Simulation summary

Calculations on Nb4SbAsBi2 (Pc) with rSCAN (remark: doubtful: it includes the strain energy of another functional's geometry) yield an energy of formation of -0.1 eV/atom.
With r2SCAN0, we obtain for SnSiGe2 (Pmm2) ((010) plane strained biaxially by -3%, remaining dimensions unchanged) (remark: doubtful: the step to a band edge, which was taken from another method's bands, may not hold here) a computed band gap of 1.1 eV.
With PBEsol, we obtain for ZrGeO4 (Cmmm) a lowest optical phonon at the zone centre (negative if imaginary) of 122.8 cm⁻¹, a mean electronic relative permittivity of 4.934 and a long-wavelength refractive index (mean over directions) of 2.221.
Calculations on TiSiS2 (Pmm2) (+1% uniaxial strain along [100]) with PBE+D3(BJ) yield a density of states at the Fermi level of 0.191 states/eV per atom, a mean Fermi velocity of 4.314 10⁵ m/s, an energy relative to the unstrained cell of 0.649 meV/atom and a uniaxial stress, positive in tension of 1.202 GPa.
With PBE+U, we obtain for Ba3VRu2O9 (P6_3/mmc) a volume of 13 Å³/atom.
Calculations on PtCu5Sn6 (C2/m) (+2% isotropic strain within the (001) plane) with MACE-MPA-0 (machine-learned potential) yield a volume of 20 Å³/atom.
With MACE-MPA-0 (machine-learned potential), we obtain for TaTiCo6 (P-6m2) (remark: without LO-TO splitting) a top optical phonon of 250 cm-1.
With r²SCAN, we obtain for ZrNbTi2Ge2Si6 (C2) an energy of formation of -0.5 eV/atom.
Calculations on La3Pd5Ni2As4 (C2/m) with PBE yield a largest spin moment on one atom of 0.000 μB.
With PET-OMat-S (machine-learned potential), we obtain for ZrNbF6 (Fm-3m) (+3% isotropic strain within the (001) plane) an energy relative to the unstrained cell of 19.51 meV/atom and a mean in-plane stress, positive in tension of 5.097 GPa.
With CHGNet 0.3.0 (machine-learned potential), we obtain for clausthalite (PbSe) a longitudinal speed of sound in a polycrystal of 2.248 km/s, a transverse speed of sound in a polycrystal of 0.730 km/s and an elastic Debye temperature of 79.54 K. In the lab, it shows a longitudinal speed of sound of 3220 m/s (NaCl type), a transverse speed of sound of 1760 m/s, or 1.76 km/s (NaCl type) and a Debye temperature of 153 K (rock salt, ceramic, calorimetric, low-temperature heat capacity).
Calculations on hcp Co (P63/mmc) with LDA yield a volume of 10 Å³/atom. Experiment gives it a volume of 11.08 Å³/atom (diffraction).